Calculated properties

With HSE06+D3, we obtain for 2H-SnS$_2$ an electronic permittivity of 6.79, a lowest optical vibration at Γ of 218 cm⁻¹ and a highest vibration at Γ, with the longitudinal shift of 373 cm⁻¹. In the lab, SnS2 (P-3m1) shows an electronic permittivity of 7.6 (in the basal plane).
With r2SCAN meta-GGA, we obtain for B2 Mg1 O4 (C2/c, #15) an electronic permittivity of 2.86.